Calculated properties

## hexagonal SnCoHf (space group P-62m, hexagonal)
r²SCAN results
bulk modulus B_0: 149 GPa

## AgCd2(PO4)2 (space group I4cm)
r²SCAN results
bulk modulus B_0: 49 GPa

## monoclinic RuNiCl6 (space group C2, monoclinic)
r2SCAN+U+rVV10 results
bulk modulus B_0: 22 GPa

## trigonal W2AlLiN4 (space group P-3m1, trigonal)
r²SCAN results
bulk modulus B_0: 239 GPa

## tetragonal MnBeO2 (space group P4_12_12, tetragonal)
r2SCAN+U results
bulk modulus B_0: 150 GPa

## cubic ZnTc4Hf3 (space group Im-3m, cubic)
r²SCAN results
bulk modulus B_0: 195 GPa

## GaPO4 (space group C2221)
r²SCAN results
bulk modulus B_0: 19 GPa

## cubic Cr4CuGdS8 (space group F-43m, cubic)
r²SCAN results
bulk modulus B_0: 86 GPa

## tetragonal SrCu2(BO3)2 (SCBO) (space group I-42m, tetragonal)
r2SCAN+U results
bulk modulus B_0: 85 GPa

## tetragonal Mn2P (dimanganese phosphide) (space group P4/nmm, tetragonal)
r²SCAN results
bulk modulus B_0: 123 GPa

## triclinic CsK4BaMg8Ga8(NO)F48·2H2O (space group P1, triclinic)
r²SCAN results
bulk modulus B_0: 50 GPa

## alpha-magnesium bismuthide (space group P-3m1, trigonal)
r2SCAN+rVV10 results
bulk modulus B_0: 42 GPa
lab value: bulk modulus = 37 GPa (trigonal CaAl2Si2-type, 300 K, equation of state fit to powder XRD)

## tetragonal Co8Si (space group I4/mmm, tetragonal)
r²SCAN results
bulk modulus B_0: 202 GPa

## V9InSn2 (space group P-3c1)
PBEsol results
bulk modulus B_0: 172 GPa

## YMn4Al8 (space group I4/mmm)
r²SCAN results
bulk modulus B_0: 96 GPa

## orthorhombic Pd2V (space group Immm, orthorhombic)
r²SCAN results
bulk modulus B_0: 178 GPa

## tetragonal FeCuLi2O4 (space group I-4m2, tetragonal)
r2SCAN+U results
bulk modulus B_0: 141 GPa

## trigonal Ba14Rb6P6SI14 (space group P-3, trigonal)
r²SCAN results
bulk modulus B_0: 20 GPa

## orthorhombic MoAlSiO5 (space group Pmc2_1, orthorhombic)
r²SCAN results
bulk modulus B_0: 141 GPa

## tetragonal SnAlCr2Ti4 (space group P-4m2, tetragonal)
PBEsol results
bulk modulus B_0: 120 GPa

## rhombohedral Mo4Nb3Ba6O21 (space group R-3, rhombohedral)
r²SCAN results
bulk modulus B_0: 176 GPa

## monoclinic Be7Mg5As8 (space group P2_1/m, monoclinic)
r2SCAN+rVV10 results
bulk modulus B_0: 76 GPa

## TiCo2Be (space group R-3m)
r²SCAN results
bulk modulus B_0: 165 GPa

## rhombohedral SnCo8Fe7 (space group R-3m, rhombohedral)
r²SCAN results
bulk modulus B_0: 192 GPa

## SrY2F8 (space group C2/m)
r2SCAN+rVV10 results
bulk modulus B_0: 95 GPa

## monoclinic W2O5 (ditungsten pentoxide) (space group P2/m, monoclinic)
r2SCAN+U results
bulk modulus B_0: 213 GPa

## monoclinic Co2LiO4 (space group C2/c, monoclinic)
r2SCAN+U results
bulk modulus B_0: 162 GPa

## hexagonal In3As5F12 (space group P6_3mc, hexagonal)
r2SCAN+rVV10 results
bulk modulus B_0: 45 GPa

## orthorhombic PdFe3Ba2As4 (space group Ibam, orthorhombic)
r²SCAN results
bulk modulus B_0: 61 GPa

## rhombohedral Mn3Th2Si (space group R-3m, rhombohedral)
r²SCAN results
bulk modulus B_0: 68 GPa

## MgNb2O6 (space group P3)
r²SCAN results
bulk modulus B_0: 152 GPa

## tetragonal Fe6Hf7Ge6H8 (space group I4/mmm, tetragonal)
r²SCAN results
bulk modulus B_0: 151 GPa